Calculated properties

1. InPd3 (Pm-3m, No. 221): optPBE-vdW density of states within about 0.4 eV of the Fermi level 0.784 states/eV per atom
2. VW3S7Se (P3m1, No. 156): DFT (LDA) density of states within about 0.4 eV of the Fermi level 0.240 states/eV per atom, largest spin moment on one atom 0.012 μB
3. BiZnK2Cs2Sb (R3m, No. 160): hybrid DFT (HSE06) electron effective mass 0.23 electron masses
4. SnPb3Se4 (Pmn21, No. 31), neutral tin antisite on the selenium site (Sn_Se) (site 2 of 3), 32-atom cell, from the pure elements: DFT (r2SCAN) (remark: doubtful) formation energy 2.36 eV
5. MgSrBaAs2 (Cmc21, No. 36): DFT-PBEsol (remark: without LO-TO splitting) highest zone-center phonon 271 cm⁻¹
6. Fe3Cr5 (010) (Cmmm, No. 65), 3.9 Å film: r2SCAN+rVV10 (remark: doubtful: the cells may be in different spin or electronic states, so their differences needn't come from the stated change) magnetic moment 1.00 μB per atom
7. K2Sb2STe3 (P1): PET-OMat-S (machine-learned potential) shear modulus (Hill average) 5.59 GPa, Young's modulus (Hill average) 14.35 GPa, highest zone-centre vibration of the computed cell 322.0 cm⁻¹, Poisson's ratio (Hill average) 0.283, longitudinal speed of sound in a polycrystal 2.189 km/s, transverse speed of sound in a polycrystal 1.205 km/s
8. YPdTl (P31m): SOGGA density of states within about 0.4 eV of the Fermi level 0.622 states/eV per atom
9. Hg2NaRbBr6 (R-3, No. 148): DFT-PBEsol volume 36.3 Å³ per atom
10. Au4Y (100) (C2/m, No. 12), 10.0 Å film: HISS density of states within about 0.2 eV of the Fermi level 0.318 states/eV per atom
11. TlGaSe2 (I4/mcm), (100) surface, 11.9 Å film: DFT-PBEsol calculated band gap 0.60 eV; vs observed: bulk TlGaSe2 (monoclinic, C2/c): band gap 1.95 eV (indirect)
12. MoSc5N6 (C2/m, No. 12), substitutional phosphorus impurity at the nitrogen site (P_N) (site 2 of 2), 1 in 18: HSEsol (remark: doubtful: the cells may differ in a second way, such as a distortion that only some of them made, so their differences needn't come from the stated change) density of states within about 0.4 eV of the Fermi level 0.233 states/eV per atom
13. La2Ag2O5 (C2/m): DFT (r2SCAN) shortest distance between two atoms 2.072 Å
14. RbCrS2O8 (P-3), Te substituting for S, 1 in 6: DFT-PBEsol calculated widest gap near the Fermi level 1.045 eV, calculated gap between filled and empty levels 1.045 eV
15. B11 AuTi, substitutional hafnium impurity at the gold site (Hf_Au), 1 in 16: hybrid DFT (HSE06) density of states within about 0.4 eV of the Fermi level 0.474 states/eV per atom
16. Nb3ZrC3 (11-20) (R3m, No. 160), 7.9 Å film: DFT-PBEsol calculated band gap 0.00 eV
17. YIr4Ga6 (I-42m): r2SCAN+SOC (remark: doubtful: it includes the strain energy of another functional's geometry) formation energy -0.56 eV per atom
18. Hf2TaS4Se2 (P3m1), neutral Ta-on-Hf antisite (next to 6 S), 36-atom cell, from the pure elements: optB88-vdW (remark: doubtful: it includes the strain energy of another functional's geometry) formation energy 2.02 eV
19. ordered Sc0.75Ga0.25N (C2/c, No. 15): rSCAN (remark: doubtful: it includes the strain energy of another functional's geometry) formation energy -1.66 eV per atom
20. GaFeCsF6 (11-20) (P312, No. 149), 5.4 Å film: r2SCAN+rVV10 electron affinity 2.13 eV
21. Nb2Ti2CN3 (110) (P4mm, No. 99), 6.5 Å film: DFT-PBEsol calculated band gap 0.00 eV
22. X1-Lu2SiO5: r2SCAN+D3(BJ) calculated widest gap near the Fermi level 5.293 eV, calculated gap between filled and empty levels 5.293 eV; vs observed: Lu2SiO5 (C2/c): optical gap 6.6 eV (8 K)
23. K2MgCoH6 (P-3), neutral H interstitial, 30-atom cell, from the pure elements: DFT-PBEsol formation energy -0.28 eV
24. Sn3Pd2PtY3 (P31m, No. 157), neutral palladium antisite on the yttrium site (Pd_Y), 27-atom cell: HSEsol density of states within about 0.4 eV of the Fermi level 0.389 states/eV per atom
25. NiZr2S4 (010) (Cm, No. 8), 3.6 Å film: hybrid DFT (HSE06) ionization energy 5.86 eV
26. Zn4Cd2STe5 (Cm, No. 8): DFT-PBEsol formation energy -0.43 eV per atom
27. Co2LaP2 (100) (P4/nmm, No. 129), 8.0 Å film: PET-OMat-S (machine-learned potential) surface energy 1.08 J/m²
28. IrRuMo4Ta2 (Pmmm, No. 47): DFT (r2SCAN) bulk modulus 275 GPa
29. Mg2GeO4 (010) (Pbam, No. 55), 13.5 Å film: rigid-ion Morse (force field) surface energy 1.59 J/m²
30. Hg2U (11-20) (P6/mmm, No. 191), 7.6 Å film: DFT (LDA) density of states within about 0.2 eV of the Fermi level 2.375 states/eV per atom, spin polarisation near the Fermi level 58.39 %, largest spin moment on one atom 2.555 μB
31. Mg2Al2S2Se3 (P-3m1), sheet, 2 layers: HSE06+D3 calculated smallest direct gap 2.498 eV
32. ordered Cd0.8Zn0.2S (I-4, No. 82), substitutional bromine impurity at the sulfur site (Br_S) (next to 4 Cd), 1 in 15: hybrid DFT (HSE06) calculated widest gap near the Fermi level 2.112 eV, calculated gap between filled and empty levels 0.000 eV